C4H2N2O4 (P212121): calculated and measured properties

Volume: calculated: r2SCAN+rVV10 9.48 Å³/atom | lab: 9.84 Å³/atom (2 K, diffraction)